First-principles data

At the r²SCAN level, In2SbBi in P4mm, tetragonal (remark: doubtful: it includes the strain energy of another functional's geometry) shows a formation energy from the elements of -0.01 eV/atom.
According to GGA-PBE, the neutral S vacancy in thenardite (Na2SO4) in Fddd, orthorhombic (28-atom supercell) has a net μ_spin per cell of 6 μ_B and a maximum local spin moment of 1.341 μ_B.
At the WC level, the (10-10) face of ordered Sc0.5In0.5N in R-3m, rhombohedral (4.7 Å thin film) shows a work function Φ of 3.49 eV.
According to GGA-PBE, AlInN2 in Cm has a static k value of 11.3.
According to GGA-PBEsol, VTaO4 in I41md has a unit-cell edge length a of 6.638 angstrom, a cell length c of 5.953 angstrom, a calculated density of 7.492 g/cc, a ⟨dNN⟩ of 1.972 angstrom and an average distance from V to its 6 nearest neighbors of 1.996 angstrom.
According to optB88-vdW, the neutral P vacancy (site 1 of 3) in a sheet of SiP (36-atom supercell) (remark: doubtful: the k-mesh, or the interpolation on it, may be too coarse) has a work function Φ of 5.19 eV.
According to GGA-PBEsol, the neutral P vacancy (site 3 of 5) in ordered Ga0.2Al0.8P in Cm, monoclinic (30-atom supercell) (remark: doubtful: the moment doesn't fit the electron count, so bands are partly filled on this k-mesh) has a calculated largest spacing between adjacent energy levels near the Fermi level of 0.949 eV and a calculated E_gap (HOMO-LUMO) of 0.000 eV.
According to GGA-PBE, an isolated sheet of FeNb4Se8 in C2/m, monoclinic (layer number N = 1) has a DOS within ~0.2 eV of EF of 0.422 states/eV per atom.
According to WC, the (11-20) face of PtCrTe2 in P-3m1, trigonal (8.3 Å thin film) (remark: doubtful) has a degree of spin polarisation around EF of 7.02 %.
At the PW91 level, the (10-10) face of HfN in P63/mmc, hexagonal (5.4 Å thin film) shows a DOS within ~0.2 eV of EF of 0.292 states/eV per atom.
According to PET-MAD-S 1.6 (machine-learned potential), ordered Ga0.5Al0.5Sb0.875As0.125 in R3m, rhombohedral has a VRH shear modulus G of 28.68 GPa, an E_Hill of 72.72 GPa, a C11 of 96.08 GPa, a C12 of 33.10 GPa, a C13 of 27.16 GPa and a C33 of 102.5 GPa.
At the r²SCAN level, rock-salt LiCl in Fm-3m, cubic shows a VRH Poisson's ratio of 0.220, a longitudinal sound speed in the polycrystalline material of 5.760 km s⁻¹, a polycrystalline shear wave velocity of 3.451 km s⁻¹ and an elastic-constant Debye temperature TD of 444.3 K. Experiment gives LiCl (Fm-3m) a Poisson's ratio of 0.245 (298 K), a longitudinal speed of sound of 5.26 km/s (298 K), a transverse speed of sound of 3.108 km/s (rock salt, 300 K, Hill average of measured single-crystal constants, ultrasonic pulse) and a Debye temperature of 429 K (NaCl structure, 0 K, from elastic constants, low-temperature limit).
At the GGA-PBE level, the (10-10) face of Al4Li5 in P-3m1, trigonal (11.5 Å thin film) (remark: doubtful: it includes the strain energy of another functional's geometry) shows a surface energy σ of 1.01 J/m2.
According to vdW-DF-C09, the (100) face of Ti5ZrN6 in C2/m, monoclinic (12.8 Å thin film) has a work function Φ of 3.03 eV.
At the GGA-PBEsol level, the (111) face of Au (9.4 Å thin film) shows a DOS within ~0.2 eV of EF of 0.306 states/eV per atom.
According to HSE06@PBE, Al2InN3 in Cm, monoclinic has a calculated largest spacing between adjacent energy levels near the Fermi level of 2.971 eV and a calculated E_gap (HOMO-LUMO) of 2.971 eV.